Simulation summary

With r2SCAN, we obtain for Rb2SiSe3 (space group P-1) a calculated Eg of 2.42 eV. With Stillinger-Weber (force field), we obtain for Zn2Cd3SSe4 (space group Imm2) (+1.5% biaxial strain parallel to (001)) (remark: without LO-TO splitting) a highest Γ-point phonon frequency of 363 cm-1. With MACE-MPA-0 (machine-learned potential), we obtain for In3GaP2Sb2 (space group C2) (+3% biaxial strain in (100), no Poisson relaxation) (remark: without LO-TO splitting) a highest Γ-point phonon frequency of 288 cm-1. Calculations on Sr2Mg2SiGe (space group Pmc21) with PET-OMAD-S (machine-learned potential) yield a formation energy from the elements of -0.50 eV/atom. Calculations on BaGa2O4 (space group Ama2) with r²SCAN+D4 yield an ε∞ (isotropic average) of 3.233 and a directionally averaged long-wavelength refractive index of 1.798. With r2SCAN, we obtain for CaMgTl2BrCl5 (space group P1) (remark: doubtful) a lowest optical phonon frequency at Γ (imaginary shown as negative) of 19.56 cm-1, an ε∞ (isotropic average) of 3.451 and a directionally averaged long-wavelength refractive index of 1.858. With vdW-DF2, we obtain for KBrCl2 (space group R-3m) ([1-100]–[0001] shear strain: +4.5%) a calculated smallest direct gap of 1.942 eV. With HSE06, we obtain for Cu4AgIn (space group Cmmm) (remark: without LO-TO splitting) a highest Γ-point phonon frequency of 200 cm-1. With HSE06, we obtain for Sn3Si4Ge2C3 (space group Cm) a formation energy referenced to the R3m phases of SnGe2C and SnSi2C of 38.03 meV per atom. Calculations on YRhNiB2C (space group I-4m2) with PBEsol yield a bulk modulus B0 of 214 GPa. Calculations on Na2HfSO6 (space group R-3) with r2SCAN (remark: doubtful) yield a reciprocal of the direction-averaged inverse hole effective mass of 2.172 m₀. Calculations on LaAg5 (space group P6/mmm) with PBEsol yield a volume of 20.5 Å3/atom. Calculations on VMnF6 (space group R-3) with PBEsol (remark: not the ground state) yield a magnetic moment of 0.50 μB per atom. With PBEsol, we obtain for Sn2OFBr (space group Cmme) ([010]–[001] shear strain: +5.4%) a static dielectric constant κ of 47.5. With RPA@r²SCAN, we obtain for V3Re2WP6 (space group P-31m) a formation energy referenced to the P-3m1 phases of VWP2 and VReP2 of -2.647 meV per atom. With rSCAN, we obtain for Hf2VRu (space group P4/mmm) (remark: not the ground state) a formation energy from the elements of -0.42 eV/atom. Calculations on NaScCu2Cl6 (space group R-3) with PBEsol (remark: doubtful) yield a reciprocal of the direction-averaged inverse hole effective mass of 2.603 m₀. With N12, we obtain for NaLiTe (space group P-62m) a formation energy from the elements of -0.82 eV/atom. Calculations on SrTiCl6 (space group R-3m) with PET-MAD-S 1.6 (machine-learned potential) yield a formation energy from the elements of -2.15 eV/atom. With optB88-vdW, we obtain for In2ZrF6 (space group P-3m1) (-2.4% biaxial strain parallel to (0001)) an elastic strain energy of 3.259 meV per atom and an average in-plane stress (tensile positive) of -1.264 GPa. Calculations on 2H-ScCuO2 (space group P63/mmc) (+2% uniaxial strain along [0001], other dimensions held) with PBEsol (remark: without LO-TO splitting) yield a highest Γ-point phonon frequency of 699 cm-1. With PBEsol, we obtain for K2NaAuO (space group P4/mmm) a reciprocal of the direction-averaged inverse hole effective mass of 1.478 m₀, an isotropic shear modulus μ (Hill approximation) of 14.66 GPa, an aggregate Young's modulus Y (VRH) of 36.63 GPa, a single-crystal elastic constant C11 of 49.53 GPa and a single-crystal elastic constant C12 of 6.99 GPa. With PBEsol, we obtain for Cu2MgSiO4 (space group C2/m) (remark: doubtful: two programs disagree under PBEsol) a reciprocal of the direction-averaged inverse hole effective mass of 3.279 m₀. Calculations on RuB2 (space group Pmmn) (-0.5% biaxial strain parallel to (010)) with PBEsol yield a λep of 0.383 and a 300 K electron mean free path of 8.688 nm. When unstrained RuB2 (Pmmn) is measured, the electron–phonon coupling constant is 0.37 (polycrystal, by McMillan's formula, McMillan formula). With PBEsol, we obtain for CaNiSiGe2 (space group I4mm) (on the lattice of CaPtSiGe2) a room-temperature resistivity of 22.3 μΩ cm. With PBEsol, we obtain for zinc-blende CdSe (space group F-43m) a calculated Eg of 0.47 eV. As measured, it has a band gap of 1.7 eV (sphalerite, 300 K, direct). Calculations on Sn5Ge2Si3 (space group R3m) (at 2 GPa) with PBEsol yield a calculated Eg of 0.00 eV. Calculations on PdPtSe2 (space group Pmmm) (in the PdPtS2 lattice) with PBEsol+DMFT yield a largest long-lived d-shell local moment in the paramagnetic state of 0.000 μB, a maximum short-time (τ = 0) d-shell moment of 0.783 μB and a quasiparticle mass enhancement of 1.017. Calculations on HfGeO4 (space group Pmn21) with r2SCAN (remark: doubtful: two programs disagree under PBEsol) yield a formation energy from the elements of -2.72 eV/atom. Calculations on CaGeSe2 (space group Pm) with PBEsol (remark: without LO-TO splitting) yield a highest Γ-point phonon frequency of 212 cm-1. Calculations on Sr3ZnO4 (space group I-42m) with PBEsol (remark: doubtful: the cell is unstable against strain in DFT) yield a single-crystal elastic constant C11 of 202.8 GPa, a single-crystal elastic constant C12 of 75.06 GPa, a single-crystal elastic constant C13 of 51.36 GPa, a single-crystal elastic constant C33 of 54.63 GPa and a single-crystal elastic constant C44 of 11.16 GPa. With SevenNet-0 (machine-learned potential), we obtain for Ti3NbN4 (space group Pmm2) a bulk modulus B0 of 312 GPa.